formula & space group & method & result & expt. \\
\hline
cubic thulium dihydride & - & DFT (r2SCAN) & dν/dP of the highest-wavenumber mode 12.6 cm-1/GPa; Grüneisen parameter γ_i of the highest-wavenumber mode 1.00; lowest Grüneisen parameter among modes from 50 cm-1 upward 1.0; K 95 GPa & - \\
monoclinic MnCl₂·2H₂O & C2/m & r2SCAN+U+rVV10 & dν/dP of the highest-wavenumber mode -12.8 cm-1/GPa; Grüneisen parameter γ_i of the highest-wavenumber mode -0.08; lowest Grüneisen parameter among modes from 50 cm-1 upward -0.18; K 24 GPa & - \\
rhombohedral Ni₅Ba₆O₁₅ & R32 & r2SCAN+U & dν/dP of the highest-wavenumber mode 4.7 cm-1/GPa; Grüneisen parameter γ_i of the highest-wavenumber mode 0.78; lowest Grüneisen parameter among modes from 50 cm-1 upward 0.49; K 108 GPa & - \\
Bi3InS6 & R3m & r2SCAN+rVV10 & dν/dP of the highest-wavenumber mode 4.8 cm-1/GPa; Grüneisen parameter γ_i of the highest-wavenumber mode 0.53; lowest Grüneisen parameter among modes from 50 cm-1 upward -0.06; K 31 GPa & - \\
rhombohedral Hg₅Se₄S & R3m & r2SCAN+rVV10 & dν/dP of the highest-wavenumber mode 6.5 cm-1/GPa; Grüneisen parameter γ_i of the highest-wavenumber mode 1.42; lowest Grüneisen parameter among modes from 50 cm-1 upward 0.8; K 55 GPa & - \\
SeO2 & P42/mbc & r2SCAN+rVV10 & dν/dP of the highest-wavenumber mode -1.4 cm-1/GPa; Grüneisen parameter γ_i of the highest-wavenumber mode -0.04; lowest Grüneisen parameter among modes from 50 cm-1 upward -0.26; K 29 GPa & - \\
tetragonal Cr₂Ba₂CsF₁₁ & I4/mmm & r2SCAN+U & dν/dP of the highest-wavenumber mode 19.1 cm-1/GPa; Grüneisen parameter γ_i of the highest-wavenumber mode 1.27; lowest Grüneisen parameter among modes from 50 cm-1 upward 0.22; K 41 GPa & - \\
Mn3Co20B6 & Fm-3m & DFT (r2SCAN) & dν/dP of the highest-wavenumber mode 5.5 cm-1/GPa; Grüneisen parameter γ_i of the highest-wavenumber mode 1.93; K 201 GPa & - \\
Zr2Co & I4/mcm & DFT (r2SCAN) & dν/dP of the highest-wavenumber mode 3.1 cm-1/GPa; Grüneisen parameter γ_i of the highest-wavenumber mode 1.54; K 107 GPa & bulk modulus = 100 GPa (tetragonal CuAl2-type, 303 K, high-pressure synchrotron XRD) \\
okayamalite (Ca₂SiB₂O₇) & - & DFT (r2SCAN) & dν/dP of the highest-wavenumber mode 3.1 cm-1/GPa; Grüneisen parameter γ_i of the highest-wavenumber mode 0.40; lowest Grüneisen parameter among modes from 50 cm-1 upward 0.4; K 154 GPa & - \\
tetragonal TaZr₅Si₄ & P4/m & DFT (r2SCAN) & dν/dP of the highest-wavenumber mode 4.7 cm-1/GPa; Grüneisen parameter γ_i of the highest-wavenumber mode 1.67; lowest Grüneisen parameter among modes from 50 cm-1 upward 1.0; K 148 GPa & - \\
Na2MgSiO4 & Pc & DFT (r2SCAN) & dν/dP of the highest-wavenumber mode 6.3 cm-1/GPa; Grüneisen parameter γ_i of the highest-wavenumber mode 0.52; lowest Grüneisen parameter among modes from 50 cm-1 upward -0.3; K 79 GPa & - \\
monoclinic CA2 & C2/c & DFT (r2SCAN) & dν/dP of the highest-wavenumber mode 6.3 cm-1/GPa; Grüneisen parameter γ_i of the highest-wavenumber mode 0.82; lowest Grüneisen parameter among modes from 50 cm-1 upward -3.7; K 123 GPa & bulk modulus = 123 GPa (single crystal, high-pressure synchrotron single-crystal X-ray diffraction) \\
beta-dimolybdenum nitride & - & DFT (r2SCAN) & dν/dP of the highest-wavenumber mode 3.2 cm-1/GPa; Grüneisen parameter γ_i of the highest-wavenumber mode 1.61; lowest Grüneisen parameter among modes from 50 cm-1 upward 0.72; K 315 GPa & Mo2N (phase not stated): bulk modulus = 301 GPa \\
hexagonal cesium nickel tribromide & P6₃/mmc & r2SCAN+U+rVV10 & dν/dP of the highest-wavenumber mode 7.5 cm-1/GPa; Grüneisen parameter γ_i of the highest-wavenumber mode 0.68; lowest Grüneisen parameter among modes from 50 cm-1 upward 0.3; K 20 GPa & - \\
trigonal TiHf₂C₃ & P3̄m1 & DFT (r2SCAN) & dν/dP of the highest-wavenumber mode 3.1 cm-1/GPa; Grüneisen parameter γ_i of the highest-wavenumber mode 1.10; lowest Grüneisen parameter among modes from 50 cm-1 upward 1.1; K 247 GPa & - \\
hexagonal CrBeEr₃S₇ & P6₃ & DFT (r2SCAN) & dν/dP of the highest-wavenumber mode 10.6 cm-1/GPa; Grüneisen parameter γ_i of the highest-wavenumber mode 1.11; lowest Grüneisen parameter among modes from 50 cm-1 upward -1.0; K 57 GPa & - \\
hexagonal ZnPdHo & P6̄2m & DFT (r2SCAN) & dν/dP of the highest-wavenumber mode 4.0 cm-1/GPa; Grüneisen parameter γ_i of the highest-wavenumber mode 2.29; lowest Grüneisen parameter among modes from 50 cm-1 upward 1.0; K 100 GPa & - \\
FeB-type YPt & Pnma & DFT (r2SCAN) & dν/dP of the highest-wavenumber mode 3.4 cm-1/GPa; Grüneisen parameter γ_i of the highest-wavenumber mode 2.00; lowest Grüneisen parameter among modes from 50 cm-1 upward 0.8; K 109 GPa & - \\
D0a Cu₃Ti & - & DFT (r2SCAN) & dν/dP of the highest-wavenumber mode 3.5 cm-1/GPa; Grüneisen parameter γ_i of the highest-wavenumber mode 2.00; lowest Grüneisen parameter among modes from 50 cm-1 upward 1.4; K 158 GPa & - \\
cubic GaIrTiMg & F4̄3m & DFT (r2SCAN) & dν/dP of the highest-wavenumber mode 2.8 cm-1/GPa; Grüneisen parameter γ_i of the highest-wavenumber mode 1.33; lowest Grüneisen parameter among modes from 50 cm-1 upward 1.33; K 162 GPa & - \\
orthorhombic yttrium tritelluride & Cmcm & r2SCAN+rVV10 & dν/dP of the highest-wavenumber mode 5.3 cm-1/GPa; Grüneisen parameter γ_i of the highest-wavenumber mode 1.30; lowest Grüneisen parameter among modes from 50 cm-1 upward 0.7; K 41 GPa & - \\
orthorhombic copper(II) tantalate & Pmmm & DFT (r2SCAN) & dν/dP of the highest-wavenumber mode 3.9 cm-1/GPa; Grüneisen parameter γ_i of the highest-wavenumber mode 0.82; lowest Grüneisen parameter among modes from 50 cm-1 upward -0.54; K 195 GPa & - \\
monoclinic Gd₂GeO₅ & P2₁/c & DFT (r2SCAN) & dν/dP of the highest-wavenumber mode 8.2 cm-1/GPa; Grüneisen parameter γ_i of the highest-wavenumber mode 1.00; K 102 GPa & - \\
CaSnF6 & Fm-3m & DFT (r2SCAN) & dν/dP of the highest-wavenumber mode 12.3 cm-1/GPa; Grüneisen parameter γ_i of the highest-wavenumber mode 1.20; lowest Grüneisen parameter among modes from 50 cm-1 upward -1.6; K 62 GPa & - \\
Y3Ta2N6 & I4/mmm & DFT (r2SCAN) & dν/dP of the highest-wavenumber mode 3.9 cm-1/GPa; Grüneisen parameter γ_i of the highest-wavenumber mode 0.89; lowest Grüneisen parameter among modes from 50 cm-1 upward 0.18; K 189 GPa & - \\
tetragonal zirconium titanate & I4₁/a & DFT (r2SCAN) & dν/dP of the highest-wavenumber mode 2.9 cm-1/GPa; Grüneisen parameter γ_i of the highest-wavenumber mode 0.78; lowest Grüneisen parameter among modes from 50 cm-1 upward -4.0; K 205 GPa & ZrTiO4 (columbite-type (alpha-PbO2), disordered cations, Pbcn): bulk modulus = 144 GPa (ceramic, 300 K, high-pressure x-ray diffraction) \\
tetragonal Sn₂Rh & I4/mcm & DFT (r2SCAN) & dν/dP of the highest-wavenumber mode 4.6 cm-1/GPa; Grüneisen parameter γ_i of the highest-wavenumber mode 2.48; lowest Grüneisen parameter among modes from 50 cm-1 upward 1.1; K 122 GPa & - \\
tetragonal AlMnSi & I4mm & DFT (r2SCAN) & dν/dP of the highest-wavenumber mode 3.5 cm-1/GPa; Grüneisen parameter γ_i of the highest-wavenumber mode 1.30; lowest Grüneisen parameter among modes from 50 cm-1 upward 1.3; K 188 GPa & - \\
orthorhombic Mg₂SeO₃F₂ & Pnma & DFT (r2SCAN) & dν/dP of the highest-wavenumber mode 4.6 cm-1/GPa; Grüneisen parameter γ_i of the highest-wavenumber mode 0.41; lowest Grüneisen parameter among modes from 50 cm-1 upward 0.1; K 77 GPa & - \\
brookite titania & - & DFT (r2SCAN) & dν/dP of the highest-wavenumber mode 5.1 cm-1/GPa; Grüneisen parameter γ_i of the highest-wavenumber mode 1.29; K 216 GPa & TiO2 (rutile, P42/mnm): bulk modulus = 216 GPa (298 K) \\
Mg3ZnO4 & Cm & DFT (r2SCAN) & dν/dP of the highest-wavenumber mode 5.3 cm-1/GPa; Grüneisen parameter γ_i of the highest-wavenumber mode 1.23; lowest Grüneisen parameter among modes from 50 cm-1 upward -1.0; K 128 GPa & - \\